Computed values

HgAl2 (space group No. 225) / DFT-r2SCAN / mean atomic volume: 20.3 Å^3/atom
FrLuS2 (space group No. 194) / DFT-PBEsol / mean atomic volume: 27.4 Å^3/atom
Al3Ni2 (space group No. 71) / DFT-HSE06 (remark: doubtful: it relaxed to a cell whose proportions differ from the given one's by over 8%) / mean atomic volume: 13.2 Å^3/atom
MgTa2Se6 (space group No. 44) / DFT-r2SCAN / mean atomic volume: 25.1 Å^3/atom
Na2LiNb3O6 (space group Cm) / MACE-MPA-0 (machine-learned potential) / mean atomic volume: 11.1 Å^3/atom
Ti4HfC4 (space group No. 87) / DFT-PBEsol / mean atomic volume: 11.5 Å^3/atom
MgTiO3 (magnesium titanate) (space group No. 12) / DFT-PBEsol / mean atomic volume: 11.5 Å^3/atom; vs expt.: MgTiO3 (R-3): volume = 10.26 Å³/atom (diffraction)
Cu (copper) (space group No. 166) / DFT (LDA) / mean atomic volume: 10.9 Å^3/atom; vs expt.: Cu (Fm-3m): volume = 11.49 Å³/atom (180 K, diffraction)
ZnHg3S2Se2 (space group No. 5) / DFT-PBEsol / mean atomic volume: 25.3 Å^3/atom
SnGe3O4 (space group No. 1) / rVV10 / mean atomic volume: 17.5 Å^3/atom
MgAgInSn (space group No. 8) / MACE-MPA-0 (machine-learned potential) / mean atomic volume: 25.0 Å^3/atom
TiAgSn (space group No. 216) / rev-vdW-DF2 (remark: not the ground state) / mean atomic volume: 21.1 Å^3/atom